Simulation summary

| Formula | Space group | Method | Volume [Å³/atom] | expt. |
|---|---|---|---|---|
| ScHf5Zr3 | P63/mcm | r2SCAN | 22 | - |
| KAgNi2F6 | P4/mmm | r²SCAN+U | 13 | - |
| Ni2CuZn | I4/mmm | r2SCAN | 11 | - |
| Ba2Pt2In | C2/c | r2SCAN | 28 | - |
| UOs2 | P63/mmc | r2SCAN | 18 | UOs2 (Fd-3m): volume = 17.68 Å³/atom (diffraction) |
| Mn2P4O13 | C2221 | r²SCAN+U | 12 | - |
| Ba(H2Se)(SeH)2 | Pmc21 | r²SCAN+rVV10 | 20 | - |
| Ba2Mg5In5 | Pmmm | r2SCAN | 29 | - |
| C14H14O2S | Pc | r²SCAN+rVV10 | 9 | - |
| La2PdGe3 | Pmm2 | r2SCAN | 23 | - |
| Ca4IrIn | C2/c | r2SCAN | 29 | - |
| Mg4PdAgAu2 | R-3m | r2SCAN | 17 | - |
| Rh2HfAl | I4/mmm | r2SCAN | 15 | - |
| C6H4BrCu2N5 | Cc | r²SCAN+rVV10 | 11 | volume = 11.77 Å³/atom (293 K, diffraction) |
| CsCeZnTe3 | Cmcm | r²SCAN+rVV10 | 38 | - |
| RbCuCrCl6 | C2 | r²SCAN+U+rVV10 | 27 | - |